First-principles data

RbAlTi2O6 (space group Immm) by r2SCAN+rVV10 → density 3.80 g/cm³, energy above competing phases 30 meV/atom, cohesive energy 6.33 eV/atom
intermetallic TaIrSn (space group F-43m, no. 216) by HSE06 → calculated least direct gap 2.33 eV [lab value: smallest direct gap = 2.4 eV (powder, diffuse reflectance)]
copper(II) chloride (CuCl2) (space group Pnnm, no. 58) by r2SCAN+D4 → energy of formation -0.77 eV per atom [lab value: CuCl2 (C2/m): formation enthalpy = -220.1 kJ/mol (298 K)]
Ag3Ni2F7 (space group Amm2), start: HSE06 by spin-polarised G0W0@HSE06 → margin from the conduction edge up to the lowest empty d level by G0W0 from HSE06 2.79 eV
K5Co3O8 (potassium cobalt oxide) (space group P1, no. 1) by r2SCAN+U → net moment 0.00 μB per atom
Ge3TeCl4 (space group C2) by HSE06 → calculated band gap 2.27 eV
intermetallic Mn4FeCo2 (space group P4/nmm, no. 129) by r²SCAN → volume 12.5 Å³ per atom
sodium manganese trifluoride (NaMnF3) (space group R3, no. 146) by r²SCAN → largest atomic moment 4.24 μB, lead of parallel spins over the best other order -9.4 meV per magnetic atom
Fe3V3O10 (iron vanadium oxide) (space group P-1, no. 2) by r2SCAN+U → calculated band gap 0.55 eV
KPbNbTcO6 (space group P4/nmm, no. 129) by r2SCAN+rVV10 → largest atomic moment 1.55 μB, magnetisation 0.00 T, lead of parallel spins over the best other order -133 meV per magnetic atom
NiFeF7 (nickel iron fluoride) (space group P-1, no. 2) by r²SCAN → net moment 0.00 μB per atom
Cs4TeBrCl (space group I4mm) by r2SCAN+rVV10 → volume 45.9 Å³ per atom
BaCaZnP2 (barium calcium zinc phosphide) (space group Cmc2_1, no. 36) by LAK → volume 25.5 Å³ per atom
CaEu2BN3 (space group P4/mmm) by r²SCAN → bulk modulus 82 GPa
LaBi2I5 (lanthanum bismuth iodide) (space group P2_1/m, no. 11) by HSE06 → calculated band gap 1.71 eV
NaZnSb (space group P4/nmm) by HSE06 → volume 24.6 Å³ per atom [lab value: volume = 24.61 Å³/atom (diffraction)]
NBBF (NaBe2(BO3)F2) (space group R32, no. 155) by HSE06 → calculated least direct gap 7.51 eV, density 2.35 g/cm³, energy above competing phases 23 meV/atom
NpPd2Cd3 (space group P6/mmm) by GGA-PBE → energy of formation -0.14 eV per atom
Zn3MnTe4 (space group P-43m) by r2SCAN+rVV10 → density 5.47 g/cm³, energy above competing phases 15 meV/atom, cohesive energy 2.84 eV/atom
Cs3AgF4 (cesium silver fluoride) (space group Pm-3m, no. 221) by r²SCAN → energy of formation -2.30 eV per atom
Cs12Cr5O16F7 (space group R3, no. 146) by HSE06 → largest atomic moment 2.43 μB, magnetisation 0.04 T
LiCuMnSe2 (space group P3m1) by r²SCAN → density 4.96 g/cm³, cohesive energy 3.58 eV/atom
Li2CaN2 (lithium calcium nitride) (space group I4/mmm, no. 139) by r²SCAN → energy of formation -0.44 eV per atom
Tl3SnF5 (thallium tin fluoride) (space group Cmcm, no. 63) by r²SCAN → volume 21.8 Å³ per atom
CuU3N6 (copper uranium nitride) (space group P2_1/m, no. 11) by r²SCAN → energy of formation -1.23 eV per atom
Fe2GaGe2 (iron gallium germanide) (space group C2/m, no. 12) by r²SCAN → density 7.29 g/cm³, energy above competing phases 177 meV/atom, cohesive energy 3.88 eV/atom, states at Fermi level 0.51 per eV per atom
intermetallic Lu2Pd4ZnSn (space group P4/mmm, no. 123) by GGA-PBE → net moment 0.00 μB per atom
ZrTi3Be3Si3 (space group Amm2) by r²SCAN → energy of formation -0.64 eV per atom
(C5H6S4Br)2(Br2)(Br3)2 (space group P-1, no. 2) by r2SCAN+D4 → energy of formation 0.00 eV per atom
intermetallic Li2RuCdSn (space group R3m, no. 160) by r2SCAN+rVV10 → density 6.90 g/cm³, energy above competing phases 141 meV/atom, cohesive energy 3.10 eV/atom, states at Fermi level 0.38 per eV per atom
RbAg3Se2 (space group C2/m) by r2SCAN+rVV10 → bulk modulus 37 GPa
AuBr (space group P42/ncm) by r2SCAN+rVV10 → energy of formation -0.11 eV per atom [lab value: formation enthalpy = -14 kJ/mol, or -0.07255 eV/atom (powder, 298.15 K, evaluated thermochemical table)]